{"compound": "Ir7In", "space_group": "Fm-3m", "method": "PET-MAD-S 1.6 (machine-learned potential)", "lowest zone-centre optic mode frequency (negative when imaginary) [cm-1]": 79.38}
{"compound": "orthorhombic MgAs2", "space_group": "Pna21", "method": "optPBE-vdW", "cell volume per atom [A^3/atom]": 27.9}
{"compound": "tetragonal aluminium nitride", "space_group": "P42/mnm", "system": "+1.5% uniaxial strain along [110]", "method": "PET-MAD-S 1.6 (machine-learned potential)", "elastic strain energy [meV/atom]": 2.196, "uniaxial normal stress (compression negative) [GPa]": 4.379}
{"compound": "TiPdSi", "space_group": "P-62m", "method": "PBEsol", "remark": "without LO-TO splitting", "highest Γ-point phonon frequency [cm-1]": 376}
{"compound": "L10 iron platinum", "space_group": "P4/mmm", "method": "WC", "density of states N(E) averaged over approximately EF ± 0.2 eV [states/eV per atom]": 0.634, "Fermi velocity averaged over the Fermi surface [10⁵ m/s]": 5.063, "spin polarization near the Fermi level [%]": -33.57, "maximum site-projected spin moment [Bohr magnetons]": 2.868, "measured": "ordered moment = 2.8 μB (for Fe, by neutron diffraction, on a bulk sample)"}
{"compound": "monoclinic Ti2HfMoC4", "space_group": "P2/m", "system": "on the lattice of Ti2WMoC4", "method": "PBEsol", "calculated bandgap [eV]": 0.00}
{"compound": "tetragonal Mn3Fe2", "space_group": "P4/mmm", "method": "MEAM (force field)", "cell volume per atom [A^3/atom]": 12.1}
{"compound": "monoclinic HfZrBr5Cl", "space_group": "Cm", "method": "rSCAN", "calculated bandgap [eV]": 0.28}
{"compound": "monoclinic IrRhAl4", "space_group": "C2/m", "method": "MS0", "formation energy [eV atom⁻¹]": -0.84}
{"compound": "trigonal Ga2BP3", "space_group": "P3m1", "system": "+1.2% uniaxial strain along [0001]", "method": "PET-OMat-S (machine-learned potential)", "cell volume per atom [A^3/atom]": 17.8}
{"compound": "rhombohedral ScAlN2", "space_group": "R-3m", "system": "+2.25% shear strain between [1-100] and [11-20]", "method": "PBEsol on HSE06 bands with spin–orbit coupling", "directionally averaged electron mobility at 300 K [cm²/Vs]": 520.2, "μh (300 K, directional average) [cm²/Vs]": 350.3}
{"compound": "hexagonal HfZrCTe", "space_group": "P63mc", "method": "HSE06", "remark": "doubtful: it includes the strain energy of another functional's geometry", "formation energy [eV atom⁻¹]": -1.03}